- tetragonal Y-Ni-Zn compound Y₂NiZn (P4/mmm): hybrid DFT (HSE06) cell volume per atom 21.1 Å3/atom
- Nb5Mo3 (P4/mmm), at 1.5 GPa: r2SCAN+SOC cell volume per atom 16.9 Å3/atom
- rhombohedral ordered BaSe₀.₅Te₀.₅ (R-3m): PET-OMat-S (machine-learned potential) cell volume per atom 40.8 Å3/atom
- monoclinic Ag₂HgSiSe₃Te (Cm): DFT (r2SCAN) cell volume per atom 27.1 Å3/atom
- rhombohedral ordered Sr₀.₅Ca₁.₅P (R-3m): r2SCAN+rVV10 cell volume per atom 36.5 Å3/atom
- BaYLiAg (I4/mmm): r2SCAN+SOC cell volume per atom 29.7 Å3/atom
- trigonal lithium hexafluorogermanate (Li₂GeF₆) (P-31m): revTPSS cell volume per atom 9.9 Å3/atom [lab value: Li2GeF6 (P321): volume = 10.48 Å³/atom (diffraction)]
- tetragonal yttrium cobalt germanide (YCo₂Ge₂) (I4/mmm), biaxial ε_∥ = +1.5%, (001) plane: MACE-MPA-0 (machine-learned potential) cell volume per atom 16.2 Å3/atom
- tetragonal La-In-Ag-Zn compound La₆InAgZn₄ (I4/mmm): DFT (r2SCAN) cell volume per atom 27.5 Å3/atom
- tetragonal yttrium zirconium carbide (YZrC₂) (P4/mmm): OFR2 cell volume per atom 14.3 Å3/atom
- Ca2Rh3Zn (R-3m): DFT-PBEsol cell volume per atom 17.3 Å3/atom
- AuSnSb2 (Cmmm): PET-OMat-S (machine-learned potential) cell volume per atom 26.7 Å3/atom
- monoclinic Ca-In-Sn compound CaInSn₄ (C2/m): DFT-PBEsol cell volume per atom 26.7 Å3/atom
- rhombohedral La-Au-Ga compound LaAuGa₂ (R-3m), biaxial ε_∥ = -1.5%, (0001) plane: DFT-PBEsol cell volume per atom 21.2 Å3/atom
- tetragonal hafnium nickel silicide (Hf₄NiSi) (I422): MACE-MPA-0 (machine-learned potential) cell volume per atom 18.4 Å3/atom
- cubic Mn-Co-Sn compound Mn₂CoSn (F-43m), ε_[111] = +2.4%, uniaxial: DFT (r2SCAN) cell volume per atom 15.1 Å3/atom
- orthorhombic cadmium selenide (CdSe) (Cmc2₁): DFT-PBEsol cell volume per atom 28.1 Å3/atom [lab value: CdSe (P63mc): volume = 28.05 Å³/atom (diffraction)]
- Sn2GeSe3 (P3m1), +1.6% biaxial strain in the (11-20) plane: SOGGA11 (remark: doubtful) cell volume per atom 24.3 Å3/atom
- monoclinic scandium zirconium phosphide (ScZrP₂) (C2/m): DFT (r2SCAN) cell volume per atom 18.6 Å3/atom
- tetragonal lanthanum nitride (La₄N₃) (I4/mmm): r2SCAN+SOC cell volume per atom 21.1 Å3/atom
- rhombohedral Zn₃S₂Te (R3m): DFT (r2SCAN) cell volume per atom 22.5 Å3/atom
- monoclinic Na₂YBiTe₃Se (Pm), biaxial ε_∥ = +1%, (010) plane: PET-MAD-S 1.6 (machine-learned potential) cell volume per atom 31.4 Å3/atom
- ZrIr2Ga (I4/mmm): HSE12s cell volume per atom 15.6 Å3/atom
- orthorhombic ordered Al₀.₅Ga₀.₅N (Cmmm): DFT (LDA) cell volume per atom 11.1 Å3/atom